DFT results

Q: What does rev-vdW-DF2 give for Mg2Al2Se5 (space group P-3m1) (at 1 GPa)?
A: The atomic volume is 22.8 Å³ per atom.

Task: estimate the HSE12 result for Mo<sub>2</sub>FePt<sub>9</sub> (space group P4/mmm).
Answer: atomic volume 15.1 Å³ per atom

Task: estimate the r2SCAN result for Au<sub>2</sub>HgSiSe<sub>4</sub> (space group Pmn2<sub>1</sub>).
Answer: atomic volume 26.1 Å³ per atom

Task: estimate the MACE-MPA-0 (machine-learned potential) result for Sr<sub>5</sub>N<sub>2</sub>Se<sub>2</sub> (space group C2/m) (+1.5% isotropic strain within the (001) plane).
Answer: atomic volume 27.7 Å³ per atom

Q: What does r2SCAN give for AgAu<sub>7</sub>CuSn<sub>2</sub> (space group Cm) (-1.5% [100] uniaxial strain)?
A: The atomic volume is 18.7 Å³ per atom.

Q: What does MACE-MPA-0 (machine-learned potential) give for Mg<sub>3</sub>HfCo<sub>8</sub> (space group P3m1)?
A: The atomic volume is 13.3 Å³ per atom.

Q: What does MACE-MPA-0 (machine-learned potential) give for La<sub>2</sub>Pd<sub>2</sub>Au<sub>3</sub> (space group C2/m)?
A: The atomic volume is 22.2 Å³ per atom.

Measurements on unstrained VS (Pnma) find a volume of 14.11 Å³/atom (diffraction).
Q: What does SevenNet-l3i5 (machine-learned potential) give for VS (vanadium(II) sulfide) (space group Pnma) (-1.6% [100] uniaxial strain)?
A: The atomic volume is 13.5 Å³ per atom.

Experimentally, C4H3F2N (Pbca) at ambient pressure has a volume of 10.40 Å³/atom (120 K, diffraction).
Q: What does r2SCAN+D3(BJ) give for C<sub>4</sub>H<sub>3</sub>F<sub>2</sub>N (space group Pbca) (under an applied pressure of 3 GPa)?
A: The atomic volume is 8.7 Å³ per atom.

Q: What does HSE06+D3 give for InSe (space group C2/m) (-1.5% biaxial strain in the (100) plane)?
A: The atomic volume is 27.5 Å³ per atom.

Task: estimate the r2SCAN result for Ta2Nb2SiC2 (space group R3m) (+2.4% biaxial strain in the (0001) plane).
Answer: atomic volume 14.3 Å³ per atom

Experiment gives unstrained MnFe2Si (Fm-3m) a volume of 10.92 Å³/atom (diffraction).
Task: estimate the CHGNet 0.3.0 (machine-learned potential) result for MnFe2Si (space group Fm-3m) (-2% biaxial strain in the (001) plane).
Answer: atomic volume 10.9 Å³ per atom